Within PBEsol, rhombohedral ScCdInO₄ in R3m, #160 (under 2.5 GPa pressure) is found to have a volume per atom of 13 A^3/atom. tetragonal BiSe₃ in P4/mmm, #123 was studied in LDA, where its volume per atom equals 25 A^3/atom. YHfC2 in R-3m was studied in LDA, where its volume per atom equals 14 A^3/atom. rhombohedral Si₂GeSn in R3m, #160 (uniaxial strain ε = -1.5% along [112̄0]) was studied in LDA, where its volume per atom equals 23 A^3/atom. Within PBEsol, orthorhombic SiO₂ in Cmcm, #63 (+1% biaxial strain parallel to (100)) is found to have a volume per atom of 18 A^3/atom. Experiment gives unstrained SiO2 (P3221) a volume of 12.55 Å³/atom (diffraction). GaAs in P63/mmc (at 8 GPa) was studied in GFN1-xTB (tight binding), where its volume per atom equals 18 A^3/atom. Experiment gives GaAs (F-43m) at ambient pressure a volume of 22.59 Å³/atom (diffraction). hexagonal Au₂AgSn in P6̄m2, #187 was studied in LDA, where its volume per atom equals 21 A^3/atom. tetragonal CaAgCoAs₂ in I4̄m2, #119 (-2.25% biaxial strain parallel to (110)) was studied in PBEsol (remark: not the ground state), where its volume per atom equals 18 A^3/atom. Within PBEsol+D3(BJ), MgZnO2 in Pmc21 is found to have a volume per atom of 12 A^3/atom. B1 LiCl (under 1.5 GPa pressure) was studied in CHGNet 0.3.0 (machine-learned potential), where its volume per atom equals 16 A^3/atom. In the lab, LiCl (Fm-3m) at ambient pressure shows a volume of 17.00 Å³/atom (diffraction). Within PET-OMat-S (machine-learned potential), TiV3O8 in Cm (-2.4% biaxial strain in the (001) plane) is found to have a volume per atom of 12 A^3/atom. Within PET-MAD-S 1.6 (machine-learned potential), CsLiCrO4 in F-43m (+1.5% biaxial strain in the (111) plane) is found to have a volume per atom of 19 A^3/atom. Within GFN1-xTB (tight binding), B8N7P in Cm (-1.6% uniaxial strain along [100]) is found to have a volume per atom of 7 A^3/atom. monoclinic FeC₂N₂Te₂ in C2/m, #12 was studied in rev-vdW-DF2, where its volume per atom equals 18 A^3/atom. Within PET-OMat-S (machine-learned potential), trigonal Ge₄SnC₃ in P3m1, #156 is found to have a volume per atom of 16 A^3/atom. Ti4H5 in P-42m (-3% biaxial strain in the (001) plane) was studied in PBE, where its volume per atom equals 9 A^3/atom.